DFT results

[MACE-MPA-0 (machine-learned potential)] Al4 Hg1 Ni1 (space group No. 166), -2% biaxial strain in the (0001) plane: elastic strain energy = 6.668 meV/atom, mean in-plane normal stress in the tension-positive convention = -3.022 GPa
[r2SCAN meta-GGA] Cd1 O3 S1 Zn3 (space group No. 6), +1.5% biaxial strain in the (001) plane: lowest zone-center optical phonon frequency (negative if imaginary) = 40.92 cm^-1
[DFT (PBEsol)] ordered In₀.₄Ga₀.₂Al₀.₄P (space group No. 160), +0.5% biaxial strain in the (10-10) plane: atomic volume = 22.4 Å^3/atom
[DFT (PBEsol)] wurtzite gallium(III) phosphide, -0.5% uniaxial strain along [11-20]: lattice parameter along the a axis = 3.830 Å, unit cell dimension c = 6.319 Å, crystal density = 4.179 g/cm3, mean distance to the closest neighbouring atom = 2.347 Å, shortest P–neighbor distance in the first coordination shell = 2.347 Å, largest P–ligand distance in the first coordination shell = 2.360 Å; vs expt.: GaP (P63mc): a = 3.839, c = 6.34 Å (nanostructure, powder X-ray diffraction); unstrained GaP (F-43m): density 4.13 g/cm³ (theoretical density)
[SCAN] C6 Si5 Sn1 (space group No. 156): electron effective mass = 0.41 m_e
[r2SCAN meta-GGA] Ruddlesden–Popper KLaTiO₄, -0.8% biaxial strain in the (001) plane: lattice parameter along the a axis = 3.808 Å, unit cell dimension c = 13.62 Å, crystal density = 4.872 g/cm3, mean distance to the closest neighbouring atom = 2.118 Å, shortest La–neighbor distance in the first coordination shell = 2.357 Å, largest La–ligand distance in the first coordination shell = 2.738 Å; vs expt.: unstrained KLaTiO4 (P4/nmm): a = 3.841, c = 13.47 Å (298 K, diffraction)
[r2SCAN meta-GGA] Ir1 Nb3 (space group No. 223) (remark: doubtful: the k-mesh, or the interpolation on it, may be too coarse): density of states within about 0.2 eV of the Fermi energy = 0.569 states/eV per atom
[DFT-LDA] Br1 Sb1 Sn1 (space group No. 156): atomic volume = 30.1 Å^3/atom